DFT results

r2SCAN predicts that GaMn6Nb6Si4Zn (space group P-62m) has a bulk modulus of 156 GPa.
r2SCAN predicts that bismuth oxide (Bi2O3) (space group P3) has a bulk modulus of 18 GPa. Experiment gives Bi2O3 (alpha, monoclinic, P21/c) a bulk modulus of 85.4 GPa (powder, 300 K, high-pressure synchrotron XRD).
r2SCAN gives LiMn5Te6 (space group P-31m) a bulk modulus of 49 GPa.
r2SCAN gives Fe4Ge7Ru12Ta2V6Zn (space group F-43m) a bulk modulus of 236 GPa.
PBEsol predicts that FeMn3Sc2 (space group P6_3/mmc) has a bulk modulus of 180 GPa.
r2SCAN gives C2Fe2Nb (space group P-3m1) a bulk modulus of 231 GPa.
r2SCAN+U gives cobalt pyroarsenate (Co2As2O7) (space group Cc) a bulk modulus of 102 GPa.
r2SCAN predicts that TiV2N3 (space group Immm) has a bulk modulus of 270 GPa.
r2SCAN gives Bi8Cs4Mg3Mn4Sc (space group P4_2/mmc) a bulk modulus of 19 GPa.
r2SCAN+rVV10 predicts that BiInSe2 (space group R-3m) has a bulk modulus of 40 GPa.
r2SCAN gives Ti4CrMnInAl (space group R3m) a bulk modulus of 102 GPa.
r2SCAN predicts that GaO3Tl (space group P6_3/mmc) has a bulk modulus of 177 GPa.
r2SCAN gives C11b niobium disilicide (space group I4/mmm) a bulk modulus of 180 GPa. Measurements on NbSi2 (P6222) find a bulk modulus of 191.5 GPa (single crystal, resonant ultrasound spectroscopy).
r2SCAN+U predicts that ZnSnMo2O6 (space group R3) has a bulk modulus of 170 GPa.
r2SCAN predicts that GeMn2Ti (space group Fm-3m) has a bulk modulus of 95 GPa.
r2SCAN gives Co3Fe5 (space group P4/mbm) a bulk modulus of 206 GPa.